Computed values

Calculations on a neutral N vacancy (site 1 of 3) in Sc2C3N6 (space group C2/m) (33-atom cell) with optB88-vdW yield a theoretical largest eigenvalue gap in the neighborhood of the Fermi level of 1.897 eV and a theoretical energy of the lowest unoccupied state relative to the highest occupied state of 0.000 eV.
With HSE06+D3(BJ), we obtain for OsCl4 (space group Cmmm) a theoretical largest eigenvalue gap in the neighborhood of the Fermi level of 2.026 eV, a theoretical energy of the lowest unoccupied state relative to the highest occupied state of 2.026 eV and a largest single-site spin moment (m_max) of 1.270 Bohr magnetons.
With AM05, we obtain for antimony on the sulfur site (3-fold site) in Ba2LaCu5S6 (space group C2/m) (substituted fraction x = 1/12) a theoretical largest eigenvalue gap in the neighborhood of the Fermi level of 0.536 eV and a theoretical energy of the lowest unoccupied state relative to the highest occupied state of 0.000 eV.
Calculations on Os substituting for U in Ba2UZnO6 (space group Fm-3m) (1 in 4) with GAM yield a theoretical largest eigenvalue gap in the neighborhood of the Fermi level of 0.829 eV and a theoretical energy of the lowest unoccupied state relative to the highest occupied state of 0.000 eV.
Calculations on HfZrTiS6 (space group P3m1) with DD-r2SCANH yield a theoretical largest eigenvalue gap in the neighborhood of the Fermi level of 1.183 eV and a theoretical energy of the lowest unoccupied state relative to the highest occupied state of 1.183 eV.
Calculations on Ag5PO4Te (space group P4/nmm) with r2SCAN meta-GGA yield a theoretical largest eigenvalue gap in the neighborhood of the Fermi level of 0.727 eV and a theoretical energy of the lowest unoccupied state relative to the highest occupied state of 0.727 eV.
With HSE06 hybrid DFT, we obtain for a neutral cadmium-on-lead antisite in Pb2CdSeTe2 (space group P-3m1) (24-atom supercell) a theoretical largest eigenvalue gap in the neighborhood of the Fermi level of 0.609 eV and a theoretical energy of the lowest unoccupied state relative to the highest occupied state of 0.609 eV.
With mTASK, we obtain for a neutral Li interstitial in BaZnO2 (space group Cmcm) (32-atom cell) a theoretical largest eigenvalue gap in the neighborhood of the Fermi level of 3.801 eV and a theoretical energy of the lowest unoccupied state relative to the highest occupied state of 0.000 eV.
Calculations on Mo substituting for Ag in AgBC4N4 (space group P-43m) (1 in 4) with vdW-DF-cx yield a theoretical largest eigenvalue gap in the neighborhood of the Fermi level of 1.444 eV and a theoretical energy of the lowest unoccupied state relative to the highest occupied state of 0.000 eV.
In experiments on SrNb2V2O11 (Cm), the band gap is 2.01 eV (powder, UV-vis diffuse reflectance). Calculations on SrNb2V2O11 (space group Cm) with DD-PBE0 yield a theoretical largest eigenvalue gap in the neighborhood of the Fermi level of 4.277 eV and a theoretical energy of the lowest unoccupied state relative to the highest occupied state of 4.277 eV.
Calculations on MgHgSe2 (space group P2_1/m) with HSE06 hybrid DFT yield a theoretical largest eigenvalue gap in the neighborhood of the Fermi level of 1.252 eV and a theoretical energy of the lowest unoccupied state relative to the highest occupied state of 1.252 eV.
Calculations on W substituting for Ta in LiCu2TaSe4 (space group P-42m) (1 in 4) with sX-LDA yield a theoretical largest eigenvalue gap in the neighborhood of the Fermi level of 0.928 eV, a theoretical energy of the lowest unoccupied state relative to the highest occupied state of 0.632 eV, a net μ_spin per cell of 1 Bohr magnetons and a largest single-site spin moment (m_max) of 0.812 Bohr magnetons.
As measured, ZnS (F-43m) has a band gap of 3.6 eV (β, 0 K). With sX-LDA, we obtain for zinc-blende ZnS (space group F-43m) a theoretical largest eigenvalue gap in the neighborhood of the Fermi level of 3.091 eV and a theoretical energy of the lowest unoccupied state relative to the highest occupied state of 3.091 eV.
Calculations on phosphorus on the nitrogen site in AgNCO (space group R-3) (substituted fraction x = 1/6) with GW (G₀W₀@r2SCAN) yield a theoretical largest eigenvalue gap in the neighborhood of the Fermi level of 2.619 eV and a theoretical energy of the lowest unoccupied state relative to the highest occupied state of 2.619 eV.
With r2SCAN meta-GGA, we obtain for a neutral K interstitial in KCr5S8 (space group C2/m) (28-atom cell) (remark: not the ground state) a theoretical largest eigenvalue gap in the neighborhood of the Fermi level of 0.917 eV and a theoretical energy of the lowest unoccupied state relative to the highest occupied state of 0.000 eV.
Calculations on europium on the lanthanum site (site 1 of 2) in La2W2O9 (space group P-1) (substituted fraction x = 1/4) with HSEsol (remark: doubtful) yield a theoretical largest eigenvalue gap in the neighborhood of the Fermi level of 2.295 eV.